Ca2 Cs1 K1 P2 in P4mm, no. 99 by PET-OMAD-S+D3(BJ) (machine-learned potential) → V/N 30.4 Å3/atom
S1 Sc2 in I4/mmm, no. 139 by optB86b-vdW → electronic density of states near the Fermi level (within about 0.2 eV) 0.787 states/eV per atom
Ga1 O12 Sc6 Y1 in R-3, no. 148 by r²SCAN+D3(BJ) → effective mass of electrons 1.85 m_0
As2 Ba1 Ir2 in I4/mmm, no. 139 by rev-vdW-DF2 (remark: without LO-TO splitting) → maximum zone-center phonon frequency (no LO-TO splitting) 253 cm⁻¹
Mg2Cd2STe3 in Cm, -1.2% biaxial strain in the (001) plane by PBEsol → strain-induced change in total energy 1.421 meV per atom, mean in-plane stress σ_∥ (positive = tensile) -0.618 GPa
Ag1 Ca2 P2 Pd1 in P-6m2, no. 187 by MACE-MPA-0 (machine-learned potential) → elastic modulus C44 30.57 GPa, ν (Hill average) 0.305, longitudinal sound velocity v_l (polycrystalline) 4.797 km/s, transverse sound velocity v_t of the polycrystalline aggregate 2.538 km/s, Debye characteristic temperature from elastic data 308.4 K
Ca2 Na1 O1 Sb1 in P4/mmm, no. 123 by PET-OMAD-S+D3(BJ) (machine-learned potential) → V/N 19.7 Å3/atom
Cu2 In1 S1 Sc1 Se3 in P1, no. 1 by PBEsol → bulk modulus B 66 GPa
Ba2 Ni1 in R-3m, no. 166 by HISS → V/N 44.1 Å3/atom
La1 P1 Pd1 in I4_1md, no. 109 by BEEF-vdW → electronic density of states near the Fermi level (within about 0.2 eV) 0.416 states/eV per atom, G_Hill 37.46 GPa, polycrystalline Young's modulus (Hill) 99.82 GPa, elastic modulus C11 155.7 GPa, elastic modulus C12 67.54 GPa, elastic modulus C13 68.94 GPa
Ca1 Cd1 F4 in P4/mmm, no. 123, 1/1 SL by HSE06 → calculated E_g 6.37 eV
In1 Pd2 Y1 in P6_3/mmc, no. 194, at 9 GPa by vdW-DF3-opt1 → electronic density of states near the Fermi level (within about 0.2 eV) 0.548 states/eV per atom
Ga1 Mo2 Ni1 in F-43m, no. 216, using the Fe2NiGa cell parameters by PBEsol → magnetic moment per atom 0.00 Bohr magnetons per atom
Ca1 Ir2 La1 in Fm-3m, no. 225 by PBEsol → V/N 20.5 Å3/atom
Sc6In3PN2 in C2/m by SOGGA11 → electronic density of states near the Fermi level (within about 0.4 eV) 0.490 states/eV per atom, mixing energy relative to Sc2InN and Sc2InP in the R-3m structure 39.47 meV per atom
Ba2 Ir1 O4 in I4/mmm, no. 139, [100]–[001] shear strain: +1.2% by HSE06 → calculated E_g 0.00 eV [lab value: Ba2 Ir1 O4 (I4/mmm): band gap 0.11 eV (film, 295 K, optical absorption edge)]